PbGe8Si3 [P3m1] | HSE06 hybrid DFT (remark: without LO-TO splitting) | highest Γ-point phonon frequency 398 cm⁻¹
Zn2CdHgS3Se [Amm2], +2.25% biaxial strain in the (100) plane, other dimensions held | HSE06 hybrid DFT (remark: without LO-TO splitting) | highest Γ-point phonon frequency 282 cm⁻¹
CrB-type VB [Cmcm], -2.4% uniaxial strain along [010], other dimensions held | PET-OMAD-S (machine-learned potential) (remark: without LO-TO splitting) | highest Γ-point phonon frequency 790 cm⁻¹
LaTi2Ga4 [I4/mmm] | DFT (PBEsol) (remark: without LO-TO splitting) | highest Γ-point phonon frequency 263 cm⁻¹
Li3AlGa2O6 [C2/m] | r2SCAN meta-GGA (remark: without LO-TO splitting) | highest Γ-point phonon frequency 619 cm⁻¹
In3Al2PSb4 [R3m], +3% biaxial strain in the (0001) plane, other dimensions held | r2SCAN meta-GGA (remark: without LO-TO splitting) | highest Γ-point phonon frequency 402 cm⁻¹
Y3Sc2AlN6 [C2/m] | MACE-MPA-0 (machine-learned potential) (remark: without LO-TO splitting) | highest Γ-point phonon frequency 596 cm⁻¹
MgInAlO4 [R3m] | r2SCAN meta-GGA (remark: without LO-TO splitting) | highest Γ-point phonon frequency 730 cm⁻¹
Sn2SiGe2 [R3m], at 2 GPa | DFT (PBEsol) (remark: without LO-TO splitting) | highest Γ-point phonon frequency 367 cm⁻¹
CN [Pnnm] | HSE06 hybrid DFT (remark: without LO-TO splitting) | highest Γ-point phonon frequency 1401 cm⁻¹; vs lab value: CN (Pbca): highest zone-centre phonon 2340 cm⁻¹ (20 K, Raman spectroscopy)
Y3Co2Ga [P4/mmm] | HSE06 hybrid DFT (remark: without LO-TO splitting) | highest Γ-point phonon frequency 184 cm⁻¹
TaSi4C5 [P3m1] | MACE-MPA-0 (machine-learned potential) (remark: without LO-TO splitting) | highest Γ-point phonon frequency 827 cm⁻¹
fct FePt | HSE06 hybrid DFT (remark: without LO-TO splitting) | highest Γ-point phonon frequency 240 cm⁻¹
CdI2-type NiO2, +1.2% shear strain between [1-100] and [0001] | MACE-MPA-0+D3(BJ) (machine-learned potential) (remark: doubtful: it relaxed to a cell whose proportions differ from the given one's by over 8%; without LO-TO splitting) | highest Γ-point phonon frequency 611 cm⁻¹
NbCo2Cu [Fm-3m], -1.5% biaxial strain in the (001) plane | r2SCAN meta-GGA (remark: without LO-TO splitting) | highest Γ-point phonon frequency 256 cm⁻¹
Sr2TiPbO6 [Fm-3m] | DFT (PBEsol) (remark: without LO-TO splitting) | highest Γ-point phonon frequency 795 cm⁻¹
NiPSe3 [C2/m], +2.4% biaxial strain in the (001) plane | rVV10 (remark: not the ground state; without LO-TO splitting) | highest Γ-point phonon frequency 436 cm⁻¹
WGe2 [I4/mmm], -2% biaxial strain in the (001) plane | HSE06 hybrid DFT (remark: without LO-TO splitting) | highest Γ-point phonon frequency 283 cm⁻¹
ScSn [Cmcm] | DFT (PBEsol) (remark: without LO-TO splitting) | highest Γ-point phonon frequency 231 cm⁻¹
Sb5AlN3P3 [P3m1], on the lattice of In5AlN3P3 | DFT (PBEsol) (remark: without LO-TO splitting) | highest Γ-point phonon frequency 660 cm⁻¹
TiZnBi [I4/mmm], +1.8% shear strain between [110] and [001] | DFT (PBEsol) (remark: without LO-TO splitting) | highest Γ-point phonon frequency 262 cm⁻¹
inverse Heusler Fe2CoSi [F-43m], +1.5% biaxial strain in the (001) plane, other dimensions held | r2SCAN meta-GGA (remark: without LO-TO splitting) | highest Γ-point phonon frequency 327 cm⁻¹
CoNi3Pt2 [P3m1] | r2SCAN meta-GGA (remark: without LO-TO splitting) | highest Γ-point phonon frequency 278 cm⁻¹
K2NaRhI4Br2 [C2/m] | DFT (PBEsol) (remark: without LO-TO splitting) | highest Γ-point phonon frequency 247 cm⁻¹
Zr2Se [P63/mmc], +1.5% biaxial strain in the (11-20) plane, other dimensions held | GFN1-xTB (tight binding) (remark: doubtful: it relaxed to a cell whose proportions differ from the given one's by over 8%; without LO-TO splitting) | highest Γ-point phonon frequency 142 cm⁻¹
CdPb2S3 [Immm], on the lattice of MgPb2S3 | r2SCAN meta-GGA (remark: without LO-TO splitting) | highest Γ-point phonon frequency 246 cm⁻¹
BaCdOS [P6_3mc] | DFT (PBEsol) (remark: without LO-TO splitting) | highest Γ-point phonon frequency 511 cm⁻¹
TiNBr [R-3m] | r2SCAN+D3(BJ) (remark: without LO-TO splitting) | highest Γ-point phonon frequency 649 cm⁻¹
ordered GaP0.6Sb0.4 [I-4m2] | BEEF-vdW (remark: without LO-TO splitting) | highest Γ-point phonon frequency 336 cm⁻¹
K2TlVSe4 [I-42m], -2% uniaxial strain along [001] | r2SCAN meta-GGA (remark: without LO-TO splitting) | highest Γ-point phonon frequency 376 cm⁻¹
InY2Ag [P4/mmm] | r2SCAN meta-GGA (remark: without LO-TO splitting) | highest Γ-point phonon frequency 150 cm⁻¹
B2 CoSi, -0.5% uniaxial strain along [001] | DFT (PBEsol) (remark: without LO-TO splitting) | highest Γ-point phonon frequency 283 cm⁻¹; vs lab value: unstrained CoSi (P213): highest zone-centre phonon 420 cm⁻¹ (single crystal, infrared reflectivity)